crystal	space group	method	isotropic modulus of rigidity [GPa]	aggregate Young's modulus [GPa]	effective isotropic Poisson ratio	C11 [GPa]	C12 [GPa]	C13 [GPa]	measured
LaNiO<sub>2</sub> (lanthanum nickel oxide)	P4/mmm, tetragonal	PBE+D3	68.3	179	0.308	305	130	75.2	-
cubic europium titanate	-	vdW-DF2	94.7	238	0.260	297	99.8	99.8	Young's modulus 280 GPa (from the resonant ultrasound elastic moduli of Li et al.), C11 307.2 GPa (cubic perovskite, single crystal, 288 K, resonant ultrasound spectroscopy), C12 107.1 GPa (at 288 K, by resonant ultrasound spectroscopy, on a single crystal)